First-principles data

compound, space group, theory, theoretical Eg^dir (with SOC) [eV], experiment
Ce2AcCuN4, Cmcm, DFT (r2SCAN), 1.18, -
BiIrS, Pca2_1, DFT (r2SCAN), 1.12, -
Na5TlO4, Pbca, DFT (r2SCAN), 1.61, -
ordered PbTe0.5Se0.5, R-3m, r²SCAN+rVV10, 0.11, "PbTe0.5Se0.5 (alloy, Fm-3m): band gap = 0.3 eV (300 K, optical gap)"